## AlPSZn (space group #160)
r2SCANh results
magnetic moment: 0.00 μB per atom

## F6Li2V(0001) surface (space group #148)
HSE06, as a correction to r2SCAN+rVV10 results
ionisation energy by HSE06: 9.39 eV
electron affinity by HSE06 at the most stable face: 6.01 eV

## Cl3LiPb3Se4Si (space group #173)
HSE06 results
volume: 27.6 Å³ per atom

## KOsO3 (space group Cmmm)
r²SCAN results
volume: 12.6 Å³ per atom

## SiTaV2 (space group #131)
r²SCAN results
formation energy: -0.36 eV per atom

## Lu2O4Sr (space group #62), site: Sr
r2SCAN+U, at the ground state's structure results
estimated depth of Ce³⁺'s 5d level below the conduction band: 0.82 eV

## Ba2PdGaSiP (space group Pmm2)
r2SCAN+rVV10 results
bulk modulus: 63 GPa

## K2O6S3 (space group #62)
r²SCAN results
volume: 17.5 Å³ per atom
experiment: volume = 17.43 Å³/atom (diffraction)

## Ga5SbAs4 (space group I-4)
evGW0 from r2SCAN results
least direct gap by evGW0: 1.40 eV

## AuSbP2 (space group I-42d)
r²SCAN results
formation energy: 0.14 eV per atom

## CsLi2O4TiTl (space group #55)
r2SCAN+rVV10 results
shear modulus: 20 GPa
Young's modulus: 54 GPa

## La3MnSi5 (space group #189)
r²SCAN results
calculated band gap: 0.00 eV

## C2OTi4(201) surface (space group #12)
r²SCAN results
work function: 3.71 eV

## B2Pd3(111) surface (space group #206)
r²SCAN results
work function: 4.89 eV

## Ba4Ge19Zn4 (space group #146)
r²SCAN results
volume: 23.2 Å³ per atom

## hexagonal delafossite CuO2Y
TASK results
calculated band gap: 3.54 eV
experiment: CuO2Y (phase not stated): optical gap = 3.5 eV